Simulation summary

| Compound | Symmetry | Case | Functional | Remark | Result | measured |
|---|---|---|---|---|---|---|
| WSe2 | - | sheet | HSE06@PBE | - | IP 5.32 eV | - |
| delafossite LuAgO₂ | R-3m, No. 166 | +0.5% [11-20] uniaxial strain | DFT-PBEsol | - | lowest Γ-point phonon frequency excluding acoustic modes (imaginary reported as negative) 77.94 cm^-1; average high-frequency dielectric constant 5.367; direction-averaged n(0) 2.317 | - |
| In₃PSb₂ | P3m1, No. 156 | - | PW91 | - | density of states within about 0.2 eV of the Fermi energy 0.054 states/eV per atom | - |
| TiBi₂AlO₆ | R3, No. 146 | - | MACE-MPA-0 (machine-learned potential) | - | ΔE_f -2.20 eV per atom | - |
| Cs₂RhCl₃I₃ | R3m, No. 160 | - | DFT-PBE | - | theoretical density 4.041 g/cc; average nearest-neighbor distance 2.800 Å; a-axis lattice constant 7.896 Å; average distance from the Rh site to its 6 nearest neighbors 2.529 Å | - |
| ScNbPS₂ | R3m, No. 160 | biaxially strained by -1.5% in the (0001) plane | DFT-PBE | - | density of states within about 0.2 eV of the Fermi energy 0.415 states/eV per atom | - |
| PdSn | P63/mmc | - | PET-OMAD-S (machine-learned potential) | without LO-TO splitting | highest optical phonon frequency at Γ 218 cm^-1 | - |
| Cd8SSe4Te3 | P3m1 | +0.5% biaxial strain in the (0001) plane | DFT-PBE | - | elastic strain energy 0.200 meV per atom; direction-averaged in-plane stress σ_ip (positive for tension) 0.349 GPa | - |
| La₁₁Ni₄In₉ | Cmmm, No. 65 | [001]–[010] shear strain: +3.38% | vdW-DF-C09 | - | density of states within about 0.4 eV of the Fermi energy 0.730 states/eV per atom | - |
| ordered Sn₀.₃₇₅Ge₀.₆₂₅S₀.₅Se₀.₅ | - | ultrathin sheet, +2% in-plane biaxial strain | DFT-PBEsol | doubtful | IP 4.86 eV | - |
| ordered LiTa₀.₅Nb₀.₅O₃ | P4/mmm, No. 123 | - | DFT (LDA) | - | ΔE_f -2.77 eV per atom | - |
| HgZnS2 | P3m1 | at 3 GPa | Stillinger-Weber (force field) | without LO-TO splitting | highest optical phonon frequency at Γ 467 cm^-1 | - |
| Hf₃Ge₂ | P4/mbm, No. 127 | biaxially strained by -3% in the (110) plane, cell otherwise fixed | DFT-r2SCAN | - | density of states within about 0.2 eV of the Fermi energy 0.590 states/eV per atom; elastic strain energy 37.08 meV per atom; direction-averaged in-plane stress σ_ip (positive for tension) -11.36 GPa | - |
| TiSnSe₄ | - | ultrathin sheet | DFT-r2SCAN | - | calculated bandgap 0.00 eV | - |
| Mg₄ReGa | F-43m, No. 216 | - | DFT-PBEsol | - | average volume per atom 17.9 Å^3/atom | - |
| wurtzite GaAs | P6₃mc, No. 186 | in the AlAs lattice | rSCAN | - | calculated lowest direct band-gap energy E_dir 0.869 eV | unstrained GaAs (F-43m): band gap = 1.43 eV (bulk) |
| CoNi₄Al₅ | P4/mmm, No. 123 | +1% [100] uniaxial strain | DFT-PBEsol | - | density of states within about 0.2 eV of the Fermi energy 0.474 states/eV per atom; elastic strain energy 0.588 meV per atom; uniaxial stress (tension positive) 1.443 GPa | - |
| B2NAs | R3m | on the lattice of B2NP | DFT-r2SCAN | - | density of states within about 0.2 eV of the Fermi energy 0.062 states/eV per atom | - |
| PtTe | Fm-3m | - | DFT-PBEsol | - | average volume per atom 20.8 Å^3/atom | PtTe (P63/mmc): volume = 19.93 Å³/atom (diffraction) |
| ordered WS₁.₅Se₀.₅ | - | ultrathin sheet, +1% in-plane biaxial strain | GFN1-xTB (tight binding) | - | electron effective mass m* 0.39 m_e | - |
| Bi₂CoNiO₆ | P4mm, No. 99 | - | BLYP | - | density of states within about 0.2 eV of the Fermi energy 0.395 states/eV per atom; spin polarization ratio near the Fermi energy -36.72 %; maximum atom-resolved spin moment 0.734 Bohr magnetons | - |
| ScGaAl2N4 | Cm | - | DFT-PBEsol | - | calculated lowest direct band-gap energy E_dir 3.123 eV | - |
| ordered Ge₀.₅Si₀.₅N | P3m1, No. 156 | - | PBE+D3(BJ) | - | theoretical density 4.052 g/cc; average nearest-neighbor distance 1.824 Å; a-axis lattice constant 2.943 Å; lattice constant c 7.033 Å; average distance from the Ge site to its 3 nearest neighbors 2.012 Å | - |
| InSb | F-43m, No. 216 | in the GaSb lattice | DFT (LDA) | - | ν_H 0.417; isotropic aggregate V_P 4.348 km s⁻¹; aggregate shear-wave velocity V_S 1.644 km s⁻¹; Debye temperature from elastic constants 183.4 K | unstrained InSb (sphalerite, F-43m): Poisson's ratio = 0.27; unstrained InSb (zincblende, F-43m): Debye temperature = 203 K (300 K) |
| ordered Hf₀.₅Zr₀.₅O₂ | P2₁, No. 4 | - | DFT-PBEsol | - | theoretical density 8.352 g/cc; average nearest-neighbor distance 2.061 Å; a-axis lattice constant 5.026 Å; lattice parameter b 5.047 Å; lattice constant c 5.232 Å; conventional unit-cell parameter β 90.00 deg | - |
| Ca₂WN₂ | C2/m, No. 12 | biaxially strained by +3% in the (100) plane | SevenNet-0 (machine-learned potential) | - | average volume per atom 17.4 Å^3/atom | - |
| TiAl | P-6m2, No. 187 | biaxially strained by -1% in the (0001) plane | DFT-PBEsol | - | density of states within about 0.2 eV of the Fermi energy 1.159 states/eV per atom; avg. Fermi velocity v_F 3.080 10⁵ m/s; elastic strain energy 2.204 meV per atom; direction-averaged in-plane stress σ_ip (positive for tension) -2.201 GPa | - |
| ordered ZnS₀.₈₇₅Te₀.₁₂₅ | P3m1, No. 156 | +1.2% [11-20] uniaxial strain | HSE06@PBE | - | calculated bandgap 0.94 eV | - |
| ordered Ta₀.₈Nb₀.₂C | R-3m, No. 166 | -2% [0001] uniaxial strain | AM05 | - | average volume per atom 10.8 Å^3/atom | - |
| ordered Al₂BiAs₀.₅Sb₀.₅ | P-42m, No. 111 | - | PET-OMAD-S (machine-learned potential) | - | C44 31.47 GPa; ν_H 0.281; isotropic aggregate V_P 3.952 km s⁻¹; aggregate shear-wave velocity V_S 2.181 km s⁻¹; Debye temperature from elastic constants 236.1 K | - |
| Ba₂AlSbO₆ | P4/mmm, No. 123 | - | DFT-PBE | doubtful: it includes the strain energy of another functional's geometry | ΔE_f -2.40 eV per atom | - |
| TiVO4 | I41md | +0.75% biaxial strain in the (001) plane | DFT-PBEsol | - | a-axis lattice constant 6.492 Å; lattice constant c 5.770 Å; theoretical density 4.447 g/cc; average nearest-neighbor distance 1.856 Å; smallest first-neighbour distance of oxygen 1.843 Å; maximum first-shell O–neighbour separation r_max 2.054 Å | - |